DFT results

| formula | space group | case | functional | remark | result | lab value |
|---|---|---|---|---|---|---|
| La2TeSO2 | Aem2 | 2 + 2 superlattice | LAK | doubtful: it includes the strain energy of another functional's geometry | ΔHf -2.80 eV atom⁻¹ | - |
| HfVNi₂Ge₂ | Pmm2, orthorhombic | 1/1 superlattice | LAK | - | net spin moment 0.34 Bohr magnetons per atom | - |
| BaScN₃ | Pm3̄m, cubic | - | DFT (r2SCAN) | doubtful | ΔHf -0.04 eV atom⁻¹ | - |
| PdNiSi | P4/nmm, tetragonal | - | hybrid DFT (HSE06) | - | ΔHf -0.77 eV atom⁻¹ | - |
| Mn₂FeIr₂CoAl₂ | P4̄m2, tetragonal | - | LDA (VWN) | - | net spin moment 0.88 Bohr magnetons per atom | - |
| WMoAsPBr2 | P3m1 | 2 + 2 superlattice | r2SCAN+D3(BJ) | - | atomic volume 19.8 Å^3/atom | - |
| ordered InSe₀.₅S₀.₅ | Pmn2₁, orthorhombic | 2/2 superlattice | DFT (r2SCAN) | - | electron effective mass 0.30 m_0 | - |
| titanium dioxide | I4₁/amd, tetragonal | - | DFT-PBEsol | - | electron effective mass 0.92 m_0 | TiO2 (anatase, I41/amd): electron mass 1 m_e (smallest effective mass, slightly oxygen-deficient) |
| ordered BaSe₀.₂₅S₀.₂₅Te₀.₅ | Pmm2, orthorhombic | - | PET-OMat-S (machine-learned potential) | - | ΔHf -1.90 eV atom⁻¹ | - |
| SrY₂Se₂S₂ | P2/m, monoclinic | 1/1 superlattice | PET-MAD-S 1.6+D3(BJ) (machine-learned potential) | - | atomic volume 28.4 Å^3/atom | - |
| tetragonal PbTiO3 | P4mm | - | DFT-PBEsol | doubtful: it relaxed to a cell whose proportions differ from the given one's by over 8% | atomic volume 12.6 Å^3/atom | volume 12.68 Å³/atom (298 K, diffraction) |
| ordered Hf₂Zr₁.₅Ti₁.₅Rh | R3̄m, rhombohedral | 2/2 superlattice | DFT (r2SCAN) | - | volumetric mass density 9.458 g/cm3; mean nearest-neighbour distance 2.745 Å; unit-cell parameter a 5.745 Å; lattice constant c 49.28 Å; Ti–neighbour distance averaged over the 12 closest atoms 2.956 Å; Zr–neighbour distance averaged over the 12 closest atoms 3.031 Å | - |
| pyrite palladium diselenide | - | - | PET-OMAD-S (machine-learned potential) | - | ΔHf -0.30 eV atom⁻¹ | - |
| MnRh₅ | Cmmm, orthorhombic | - | DFT (r2SCAN) | - | density of states within about 0.4 eV of the Fermi energy 1.092 states/eV per atom; spin polarisation near the Fermi level 28.02 %; maximum atom-resolved spin moment 3.529 μB | - |
| ordered Cu₅Al₀.₅In₀.₅ | P6̄2m, hexagonal | 2/2 superlattice | mBEEF | - | density of states within about 0.4 eV of the Fermi energy 0.275 states/eV per atom | - |
| Cu3Ti-type Cu₃Sn | - | - | PET-OMat-S (machine-learned potential) | - | atomic volume 14.5 Å^3/atom | volume 14.05 Å³/atom (diffraction) |